Computed values

Ca$_3$AsCl$_3$ (space group Pm$\bar{3}$m, No. 221), selenium substituting for chlorine, 1-in-12 replacement by DFT-r2SCAN => lattice parameter along the a axis 5.764 Å, mean dopant-site bond length (CN = 4) 2.837 Å, volume change per atom 0.642 %
Ga$_3$As$_2$Sb (space group Imm2, No. 44) by DFT-PBEsol => lattice parameter along the a axis 4.130 Å, lattice parameter b 12.37 Å, cell length c 5.819 Å, D$_{calc}$ 5.372 g/cm³, mean nearest-neighbour distance 2.490 Å, minimum nearest-neighbour distance 2.467 Å
Cu$_2$OSe (space group C2, No. 5), phosphorus substituting for selenium, 1-in-8 replacement by DFT (LDA) => lattice parameter along the a axis 4.412 Å, lattice parameter b 4.406 Å, cell length c 5.756 Å, mean dopant-site bond length (CN = 4) 2.242 Å, volume change per atom -1.195 %
GaIn$_3$Te$_4$ (space group P3m1, No. 156), cadmium substituting for indium (site 2 of 3), 1-in-12 replacement by PBE+D3(BJ) => lattice parameter along the a axis 4.262 Å, cell length c 17.24 Å, mean dopant-site bond length (CN = 4) 2.801 Å, volume change per atom -0.975 %
Nb$_3$TaC$_2$N$_2$ (space group Pmm2, No. 25), oxygen substituting for nitrogen (next to 6 Nb), 25% O substitution by DFT-r2SCAN => lattice parameter along the a axis 2.875 Å, lattice parameter b 6.007 Å, cell length c 5.179 Å, mean dopant-site bond length (CN = 6) 2.280 Å, volume change per atom 0.092 %
BiAgCs$_2$F$_6$ (space group Fm$\bar{3}$m, No. 225), lead substituting for silver, 1-in-4 replacement by DFT-PBEsol => lattice parameter along the a axis 9.423 Å, mean dopant-site bond length (CN = 6) 2.414 Å, volume change per atom 3.440 %
hawleyite (CdS) by DFT (LDA) => lattice parameter along the a axis 5.773 Å, D$_{calc}$ 4.987 g/cm³, mean nearest-neighbour distance 2.500 Å, average nearest-neighbor distance around Cd (CN = 4) 2.500 Å [expt.: a = 5.818 Å, density 4.82 g/cm³ (cubic)]
Ni$_2$CoSi$_6$ (space group Immm, No. 71) by DFT-PBEsol => lattice parameter along the a axis 3.777 Å, lattice parameter b 5.348 Å, cell length c 11.31 Å, D$_{calc}$ 5.011 g/cm³, mean nearest-neighbour distance 2.301 Å, average nearest-neighbor distance around Ni (CN = 8) 2.320 Å